Calculated properties

compound	symmetry	case	theory	remark	result	measured
VAl5	P6322	-	r2SCAN+D3(BJ)	-	formation energy -0.2 eV atom⁻¹	-
Cr2Ta2C3	P-1	neutral interstitial He atom, cell size N_atoms = 35	PBEsol	doubtful: it relaxed to a cell whose proportions differ from the given one's by over 8%	electronic DOS in a window of about ±0.4 eV centered on the Fermi energy 0.495 states/eV per atom	-
ZrIrIn5	P4/mmm	Hf substituting for Zr, 1 in 4	vdW-DF-cx	-	electronic DOS in a window of about ±0.4 eV centered on the Fermi energy 0.451 states/eV per atom	-
BaRuCoO5	C2/c	(110) face, 10.4 Å thick film	WC	doubtful	calculated E_gap 0.0 eV	-
α-Sn	-	substitutional Re, 1 of 32 replaced	HSE06	doubtful	electronic DOS in a window of about ±0.4 eV centered on the Fermi energy 0.203 states/eV per atom	-
Ti2RuPt5	Pbam	neutral Ru on the Pt site (site 3 of 3), 32 atoms per supercell, pure elements as reference	OFR2	doubtful: it includes the strain energy of another functional's geometry	formation energy E_f 0.7 eV	-
La2ZnGa3Al4	P-4m2	Sn on the Ga site (5-fold site), 1 of 12 replaced	r2SCAN+SOC	doubtful: it includes the strain energy of another functional's geometry	substitution energy 0.8 eV	-
SiGe2N4	P21/m	(010) face, 6.0 Å thick film	optB86b-vdW	-	E_vac − E_CBM 4.9 eV	-
Mg3Au2In3Ge	Cm	-	r2SCAN	doubtful: it includes the strain energy of another functional's geometry	formation energy -0.3 eV atom⁻¹	-
CsRbSe6	P1	-	HSE06	-	E_mix (ref. CsSe3 and RbSe3, both P-1) 2.666 meV per atom	-
monoclinic GeO2	-	-	HSE06	-	average volume per atom 9 Å³/atom	GeO2 (P42/mnm): volume = 9.26 Å³/atom (diffraction)
Sr2Pt4Zn3Ga	C222	Al substituting for Zn (4-fold site), 1 in 9	HSE06	-	electronic DOS in a window of about ±0.4 eV centered on the Fermi energy 0.289 states/eV per atom	-
PdNiCu	I4mm	(110) surface, 7.5 Å film	PBEsol	-	work function Φ 5.0 eV	-
Ca2Cu4SiGe	P-3m1	Pd on the Cu site (next to 3 Cu and 3 Si), 1 of 16 replaced	HSE06	-	electronic DOS in a window of about ±0.4 eV centered on the Fermi energy 0.284 states/eV per atom	-
CsKCd2Sb2	P-3m1	(11-20) face, 9.6 Å thick film	PBEsol	-	IP 3.7 eV	-
Cs5H4Br	C2/m	(110) face, 13.0 Å thick film	PBEsol	-	E_vac − E_CBM 0.8 eV	-
MgSnCoF6	P312	-	HSE06	-	calculated E_gap 4.8 eV	-
InAl2N3	Imm2	(100) face, 9.6 Å thick film	PBEsol	-	surface energy per unit area 2.0 J/m^2	-
Fe5Co4Si3	Imm2	-	r2SCAN	-	Poisson's ratio (Voigt–Reuss–Hill average) 0.280; polycrystalline longitudinal elastic wave velocity v_l 7.276 km/s; S-wave velocity of the polycrystalline material 4.023 km/s; Debye temperature from elastic constants 603.6 K	-
FeAuSb4	P2/m	-	r2SCAN	-	minimum distance between any two atoms 2.450 Å	-
Pb6Te3SeBr4	P1	-	rev-vdW-DF2	doubtful: it includes the strain energy of another functional's geometry	formation energy -0.7 eV atom⁻¹	-
ZnAg5Nb2S8	P1	close pair	PET-OMat-S+D3(BJ) (machine-learned potential)	-	E_int of the pair (< 0 for attraction) 0.591 eV	-
Fr3CuAg2Sb2	C2/m	-	r2SCAN	-	formation energy -0.3 eV atom⁻¹	-
In7P6As	R3m	-	GFN1-xTB (tight binding)	-	elastic stiffness c44 19.60 GPa; Poisson's ratio (Voigt–Reuss–Hill average) 0.349; hardness (Vickers, empirical estimate) 3.327 GPa	-
MoOBr4	I4	neutral missing O atom, cell size N_atoms = 30	HSE06	-	calculated widest gap in the density of states around E_F 0.573 eV; calculated highest occupied to lowest unoccupied eigenvalue gap 0.293 eV; net spin magnetisation per cell 2 μB; largest atomic spin magnetic moment 0.828 μB	-
Tl5BiTe4	C2/m	(010) surface, 9.0 Å film	LDA	doubtful: it includes the strain energy of another functional's geometry	surface energy per unit area 0.3 J/m^2	-
AuI	Cmme	S substituting for I, 1 in 16	DD-r2SCANH	-	calculated widest gap in the density of states around E_F 1.556 eV; calculated highest occupied to lowest unoccupied eigenvalue gap 0.606 eV; net spin magnetisation per cell 1 μB; largest atomic spin magnetic moment 0.552 μB	-
Be3ZnTe4	P-43m	-	r2SCAN	-	a-axis lattice constant 5.775 Å	-
Mg5Pt2	C2/c	(001) face, 3.7 Å thick film	mTASK	doubtful	electronic DOS in a window of about ±0.2 eV centered on the Fermi energy 0.375 states/eV per atom	-
Cs4RbKSb2	P-6m2	-	r2SCAN	-	calculated widest gap in the density of states around E_F 0.474 eV; calculated highest occupied to lowest unoccupied eigenvalue gap 0.474 eV	-
BiO2	C2/c	P on the Bi site (6-fold site), 1 of 12 replaced	PET-MAD-S 1.6 (machine-learned potential)	-	substitution energy -2.4 eV	-
Co4Cu	I4/m	-	PBEsol+DMFT	-	max. long-lived d moment (PM state) 0.960 μB; maximum equal-time d-shell moment 1.655 μB; quasiparticle mass renormalisation 2.713	-